DFT results

Na2MgSe2 [Ibam] (+1.2% uniaxial strain along [001]) was studied in PBEsol (remark: doubtful), where its hole effective mass (harmonic mean over directions) equals 0.563 m_e.
PbCaFeBiO6 [F-43m] was studied in RPBE, where its maximum spin magnetic moment on a single atom equals 2.615 μ_B.
Within r2SCAN, Y2Sc2AlInP6 [P2/m] is found to have an average nearest-neighbor distance at the 6-coordinate P site of 2.727 Å.
Within SevenNet-0 (machine-learned potential), Ti4MoCN4 [Imm2] (+1.5% [010] uniaxial strain) is found to have a total energy per atom referenced to zero strain of 3.113 meV atom⁻¹ and a σ (uniaxial, tension positive) of 6.678 GPa.
Within rev-vdW-DF2, manganese(II) chloride [C2/m] (biaxially strained by -3% in the (001) plane) is found to have a magnetic moment per atom of 0.00 μ_B/atom.
Within PBEsol, CdZnSi2O6 [R3] (+2% [1-100] uniaxial strain) (remark: doubtful) is found to have a hole effective mass (harmonic mean over directions) of 2.081 m_e.
TaNbN2 [Cm] was studied in r2SCAN, where its shortest bond length from Nb to its first coordination sphere equals 2.043 Å and its distance from Nb to its farthest first-shell neighbor equals 2.188 Å.
Ga4Se3Te3 [C2/m] was studied in PBE, where its density of states N(E) averaged over approximately E_F ± 0.2 eV equals 0.306 states/eV per atom.
Within PBEsol, tin tungsten telluride (SnWTe8) [P422] (remark: without LO-TO splitting) is found to have a top zone-centre optical mode of 172 cm^-1.
tin silicide (SnSi7) [P-43m] (biaxially strained by -1% in the (001) plane) was studied in AM05 (remark: doubtful: the gap is so narrow that the bands may be crossed or inverted), where its calculated bandgap energy equals 0.04 eV.
Cd3Br4Cl2 [P-1] (biaxially strained by -2.4% in the (100) plane) was studied in LDA, where its atomic volume equals 25.6 Å³/atom.
Within r2SCAN, indium gallium nitride (InGaN2) [P-4m2] (remark: without LO-TO splitting) is found to have a top zone-centre optical mode of 627 cm^-1.
scandium bismuth iron oxide (ScBiFe2O6) [R3] was studied in CHGNet 0.3.0 (machine-learned potential), where its G_Hill equals 39.95 GPa, its E_VRH equals 106.4 GPa, its single-crystal elastic constant C11 equals 182.0 GPa, its single-crystal elastic constant C12 equals 106.4 GPa, its single-crystal elastic constant C13 equals 67.64 GPa and its single-crystal elastic constant C33 equals 130.3 GPa.
Within r2SCAN+rVV10, the Mn-Rh compound MnRh [Pm-3m] is found to have a bulk modulus of 192 GPa.
Within r2SCAN0, silver iodide-IV (biaxially strained by +3% in the (001) plane) is found to have a calculated bandgap energy of 3.23 eV. In the lab, unstrained AgI (wurtzite, P63mc) shows a band gap of 2.8 eV (300 K).
Within PBE, molybdenum nickel boride (Mo2NiB) [I-4] is found to have a formation energy from the elements of -0.21 eV atom⁻¹.
Within PBE, Nb4Mn5Ni3 [P-6m2] is found to have an atomic volume of 13.1 Å³/atom.
lead copper selenide (PbCuSe2) [P4/mmm] was studied in PBE, where its formation energy from the elements equals -0.09 eV atom⁻¹.
Within HSE06@PBE, CdZnSSe [P3m1] (biaxially strained by +2% in the (0001) plane) is found to have a calculated bandgap energy of 1.97 eV. Experiment gives Cd0.5Zn0.5S0.5Se0.5 (wurtzite, P63mc) a band gap of 2.43 eV (film, 300 K, optical transmission).
Within PW91, gold hafnium sulfide (Au4HfS4) [I-42m] (remark: doubtful: it includes the strain energy of another functional's geometry) is found to have a formation energy from the elements of -0.31 eV atom⁻¹.
Within PET-OMat-S (machine-learned potential), rutile iridium oxide is found to have an atomic volume of 11.0 Å³/atom. When it is measured, the volume is 10.68 Å³/atom (diffraction).
Within PBE, Be3ZnSSe3 [R3m] is found to have a Debye temperature from elastic constants of 419.4 K.
2H-aluminum nitride (biaxially strained by +0.5% in the (10-10) plane) was studied in MS2, where its electron band mass equals 0.29 m_e.
Within PBEsol, alpha-KHF2 [I4/mcm] (+0.75% uniaxial strain along [100]) is found to have a calculated minimum vertical band gap of 6.847 eV.